Task: estimate the RPBE result for fergusonite NbLaO<sub>4</sub> (remark: of the electrons alone, at long wavelengths).
Answer: optical refractive index 2.12 and birefringence Δn 0.0592
When NbLaO4 (C2/c) is measured, the refractive index is 2.2 (at 589 nm, greatest principal value).

Task: estimate the PBE+D3 result for NaCl-type CaSe.
Answer: formation energy -2.10 eV/atom
As measured, CaSe (Fm-3m) has a formation enthalpy of -88 kcal/mol (298 K).

Q: What does revPBE give for tetragonal WCaO<sub>4</sub>?
A: The atomic volume is 14.1 A^3/atom.
Experiment gives it a volume of 13.04 Å³/atom (298 K, diffraction).

Task: estimate the r2SCAN+rVV10, corrected for spin-orbit coupling result for A15 IrTi<sub>3</sub> [Pm-3n].
Answer: formation energy -0.61 eV/atom

Task: estimate the HSE result for Fe<sub>2</sub>SrAs<sub>2</sub> [I4/mmm].
Answer: formation energy -0.69 eV/atom

Q: What does LAK give for orthorhombic CaBr<sub>2</sub>?
A: The formation energy is -2.28 eV/atom.
Measurements on it find a formation enthalpy of -682.8 kJ/mol.

Task: estimate the HSEsol result for tiemannite (HgSe).
Answer: Debye temperature T<sub>D</sub> 157 K
Experimentally, it has a Debye temperature of 151 K (zincblende, from elastic constants, low-temperature limit).

Task: estimate the GGA-PBE result for GdC<sub>2</sub> [I4/mmm].
Answer: a 3.737 Å and lattice constant c 6.273 Å
In the lab, GdC2 (I4/mmm) shows a = 3.718, c = 6.275 Å (diffraction).

Q: What does QSGW with the vertex give for LiZnP [F-43m] (on the r2SCAN structure)?
A: The calculated minimum direct band gap is 2.71 eV.

Q: What does MS2 give for Heusler GaVMn<sub>2</sub>?
A: The m<sub>spin</sub>(Mn) is 1.53 Bohr magnetons and the m<sub>spin</sub>(V) is 1.04 Bohr magnetons.
When it is measured, the ordered moment is 1.28 μB (for Mn, with roughly 8% anti-site disorder, at 6 K, by neutron diffraction) and the ordered moment is 0.71 μB (for V, 295 K, neutron diffraction at room temperature).

Task: estimate the revTPSS result for cubic V<sub>3</sub>Si.
Answer: bulk modulus B<sub>0</sub> 213 GPa
Experimentally, it has a bulk modulus of 177 GPa.

Task: estimate the GGA-PBEsol result for SrN<sub>6</sub> [Fddd].
Answer: formation energy -0.27 eV/atom
As measured, SrN6 (Fddd) has a formation enthalpy of 7.193 kJ/mol, or 0.01065 eV/atom (thermochemical measurement).

Q: What does optB88-vdW give for chalcopyrite SnZnAs<sub>2</sub>?
A: The bulk modulus B<sub>0</sub> is 54 GPa.

Task: estimate the LDA result for anti-NiAs-type CrH.
Answer: shear modulus (isotropic average) 180 GPa, aggregate Young's modulus 448 GPa, isotropic Poisson's ratio 0.240, elastic stiffness coefficient c<sub>11</sub> 495 GPa, elastic stiffness coefficient c<sub>12</sub> 194 GPa and elastic stiffness coefficient c<sub>13</sub> 168 GPa

Task: estimate the rev-vdW-DF2 result for NbCuK<sub>2</sub>S<sub>4</sub> [Fddd].
Answer: atomic volume 25.7 A^3/atom
Experimentally, it has a volume of 26.50 Å³/atom (diffraction).

Q: What does HSE06 with spin-orbit coupling give for cubic TaKO<sub>3</sub> (on the r2SCAN structure)?
A: The calculated minimum direct band gap is 4.02 eV.
As measured, it has a smallest direct gap of 4.15 eV (295 K, spectroscopic ellipsometry).

Q: What does BLYP give for Ru2Si3 [Pbcn]?
A: The formation energy is -0.39 eV/atom.

Task: estimate the RPBE result for RbBO<sub>2</sub> [R-3c].
Answer: atomic volume 18.7 A^3/atom
Experiment gives it a volume of 16.12 Å³/atom (293 K, diffraction).

Task: estimate the HSE06+D3 result for CoRbF<sub>3</sub> [Pm-3m].
Answer: atomic volume 13.8 A^3/atom

Q: What does HSE give for VAgCs<sub>2</sub>S<sub>4</sub> [Fddd]?
A: The a is 5.886 Å, the b is 14.241 Å and the lattice constant c is 24.650 Å.
In experiments on VAgCs2S4 (Fddd), a = 5.846, b = 13.943, c = 24.241 Å (on the paper's own axes).

Q: What does G₀W₀@r2SCAN, plus r2SCAN's shift by spin-orbit coupling give for Cs2ZnGe3S8 [P21/c] (on the r2SCAN+rVV10 structure) (remark: it relaxed far from the starting structure)?
A: The calculated minimum direct band gap is 4.01 eV.

Task: estimate the HSE06+D3 result for CsMnBr3 [P63/mmc].
Answer: bulk modulus B<sub>0</sub> 17 GPa

Task: estimate the r2SCAN+rVV10 result for spinel Cr<sub>2</sub>CdS<sub>4</sub> [Fd-3m].
Answer: formation energy -1.02 eV/atom

Task: estimate the r2SCANh result for perovskite KCuF3 [I4/mcm].
Answer: atomic volume 13.3 A^3/atom
As measured, it has a volume of 13.48 Å³/atom (diffraction).

Q: What does revPBE+D3 give for AlB2-type MnB2 [P6/mmm] (remark: in its own antiferromagnetic order)?
A: The magnetic moment is 0.00 Bohr magnetons per atom.
Experiment gives it a saturation moment per atom of 0.19 μB (per Mn atom, corrected for Mn3B4 impurity).

Task: estimate the r2SCAN+rVV10 result for LiMgVO4 [Cmcm].
Answer: total (electronic + ionic) dielectric constant 8.8
In experiments on it, the static permittivity is 9.1 (microwave dielectric measurement).

Task: estimate the r²SCAN result for B2 CsI.
Answer: formation energy -1.78 eV/atom
Experiment gives it a formation enthalpy of -346.6 kJ/mol (298 K).

Q: What does r²SCAN give for AsI<sub>3</sub> [R-3]?
A: The atomic volume is 42.7 A^3/atom.
As measured, it has a volume of 40.19 Å³/atom (diffraction).

Q: What does RPBE give for cotunnite-type ThS<sub>2</sub>?
A: The a is 7.323 Å, the b is 4.354 Å and the lattice constant c is 8.708 Å.
As measured, ThS2 (Pnma) has a = 7.263, b = 4.267, c = 8.617 Å (diffraction, on the paper's own axes).

Task: estimate the HSE result for TaYSr<sub>2</sub>O<sub>6</sub> [P2<sub>1</sub>/c].
Answer: formation energy -3.29 eV/atom

Q: What does GGA-PBE give for KCu3S2 [C2/m]?
A: The a is 14.640 Å, the b is 3.913 Å and the lattice constant c is 8.374 Å.
In experiments on it, a = 14.773, b = 3.946, c = 8.182 Å (single crystal, X-ray diffraction, on the paper's own axes).

Q: What does GGA-PBEsol give for Ta<sub>4</sub>Na<sub>2</sub>O<sub>11</sub> [R-3c]?
A: The atomic volume is 12.0 A^3/atom.
Experimentally, it has a volume of 11.99 Å³/atom (diffraction).